DFT results

formula	space group	system	method	remark	ionization energy [eV]	measured
ordered Sb2S1.5Se1.5	Pm	nanosheet, 1L nanosheet	HSE06+D3(BJ)	doubtful	5.83	-
Ga1 In1 S1 Se1	R3m	nanosheet, 1L nanosheet	rev-vdW-DF2	doubtful	6.08	-
ε-bismuth oxide(001)	-	slab thickness = 11.2 Å	GGA-PBE	-	5.53	-
Hf1 S1 Se1	P21/m	nanosheet, layer count 2	optB88-vdW	-	6.12	-
ordered GeS0.5Se0.5	Pmc21	nanosheet, 1L nanosheet	r²SCAN	-	4.92	GeS0.5Se0.5 (alloy, Pnma): ionisation energy 5.6 eV (XPS)
As2 Ga1 In2 N1(100)	Imm2	slab thickness = 7.7 Å	PBE+D4	-	4.89	-
Bi2 Sb4 Se9	-	nanosheet	GGA-PBEsol	-	5.51	-
strontium hydride bromide(100)	P4/nmm	slab thickness = 12.5 Å	HSE06@PBE	-	5.94	-
indium phosphide	-	thin film exposing the (110) face, thickness ≈ 8 Å, As substituted for the outermost P	BLYP	-	4.62	-
wurtzite zinc selenide(11-20)	-	slab thickness = 6.1 Å	r2SCAN+D4	-	6.18	ZnSe (F-43m): ionisation energy 6.76 eV
ordered In0.2Ga0.8Sb(11-20)	R3m	slab thickness = 8.8 Å	PBE+D3	-	4.49	-
As1 Ga1 In1 N1	-	thin film exposing the (11-20) face, thickness t ≈ 8 Å (ordered-cell indices), Sb substitution at the outermost As sites	HSE	-	5.25	-
Ge1 Sb2 Se1 Te3	-	nanosheet	LDA	doubtful	4.56	-
stishovite (silica)	P42/mnm	(100)-oriented surface, slab thickness = 19.0 Å	r²SCAN	-	8.84	SiO2 (amorphous): ionisation energy 9.4 eV
SiGe	Pmma	(001) surface, 11.2 Å film, hydrogen-capped	HSE06@PBE	-	5.16	-
Bi1 Sb1 Se3	R3m	nanosheet, layer count 2	HSE	doubtful	5.58	-
α-quartz GeO2	P3121	(0001) surface, 7.5 Å film	WC	-	8.17	-
zinc-blende ZnS(110)	-	slab thickness = 3.9 Å	PBEsol+D3	-	6.20	ionisation energy 7.5 eV ((110) face, photoemission)
TlSbPBr	R3m	(11-20) surface, 7.9 Å film	GGA-PBE	-	4.20	-
roquesite (copper indium sulfide)	-	(110)-oriented surface, slab thickness = 7.8 Å	GGA-PBEsol	-	5.14	CuInS2 (I-42d): ionisation energy 5.05 eV
Ba1 Cd1 F1 Sb1(100)	P4/nmm	slab thickness = 9.3 Å	rev-vdW-DF2	-	3.37	-
ordered HgSe0.4Te0.6(11-20)	R3m	slab thickness = 6.9 Å	GGA-PBE	-	5.11	-
corundum-type indium oxide(0001)	-	slab thickness = 7.4 Å	HSE06@PBE	-	7.74	In2O3 (Ia-3): ionisation energy 8.15 eV
tetragonal strontium nickel molybdate(100)	-	slab thickness = 5.6 Å	GGA-PBE	not the ground state	4.21	-
ordered Cd0.5Hg0.5S(100)	Pmn21	slab thickness = 4.2 Å	LDA	-	6.04	-
cadmium selenide	-	thin film exposing the (10-10) face, thickness: approx. 11 Å	HSE	-	6.21	-
4H-silicon carbide(10-10)	-	10.7 Å layer with hydrogen surface passivation	PBE+D3(BJ)	-	5.00	-
Hf2 O5 S1 Sn1	-	nanosheet	HSE06@PBE	doubtful	6.32	-
rutile-type magnesium fluoride(001)	-	slab thickness = 10.8 Å	TPSS	-	7.90	-
r-BN	R3m	sheet, 2 layers	r²SCAN	doubtful	5.98	-
Mo2S3Se	Cm	sheet, 1 layer	rev-vdW-DF2	doubtful	6.17	-
P1 Se3 Sr1	-	nanosheet	PBE+D3	-	6.08	-